Crystal; Space group; System; Functional; Remark; Result; observed
YMg2SbN4; P2/c; -; HSE; -; calculated Eg 3.27 eV; -
Zn3Ga2Al4Se12; C2; -; r2SCAN+rVV10; -; "density 4.63 g cm⁻³; decomposition energy ΔEd (compound minus competing phases) 23 meV per atom; energy of cohesion 3.67 eV/atom"; -
MgTe; F-43m; -; HSEsol; -; volume per atom 33.2 Å³ per atom; MgTe (P63mc): volume = 32.42 Å³/atom (diffraction)
Sc2HfO5; Cmcm; -; HSE; -; calculated Eg 6.58 eV; -
Tm2RuAl intermetallic; P4/mmm; (102)-oriented surface; r²SCAN; -; vacuum work function 3.39 eV; -
thallium gallium oxide (Tl3Ga5O12); P21; -; r²SCAN; -; E_f -1.56 eV/atom; -
magnesium nickel oxide (MgNi2O3); Immm; (103)-oriented surface; r2SCAN+U; -; ionisation energy 5.10 eV; -
AgGaP2S6; Pbca; -; r2SCAN+rVV10; -; net spin moment 0.00 Bohr magnetons per atom; -
barium zirconium selenide (Ba2ZrSe4); P42/ncm; -; r²SCAN; -; volume per atom 31.9 Å³ per atom; -
Al2PI2Br; I-42d; -; HSE; -; calculated Eg 3.20 eV; -
LiBN; Immm; -; r2SCAN+rVV10; -; net spin moment 0.00 Bohr magnetons per atom; -
NaBa2Sr2SiS4; P-4; -; r²SCAN; -; bulk modulus B0 39 GPa; -
hafnium titanium vanadium telluride (Hf2TiVTe2); P4mm; -; r2SCAN+D4; -; bulk modulus B0 50 GPa; -
H8Si12C4O23F2; P1; -; r²SCAN; -; volume per atom 12.5 Å³ per atom; -
cesium lanthanum gallium germanide (Cs5La12Ga18Ge10); Pmm2; -; r2SCAN+rVV10; the magnetic order is undecided; net spin moment 0.01 Bohr magnetons per atom; -
nickel orthovanadate (Ni3V2O8); R-3m; -; HSE; -; E_f -2.02 eV/atom; -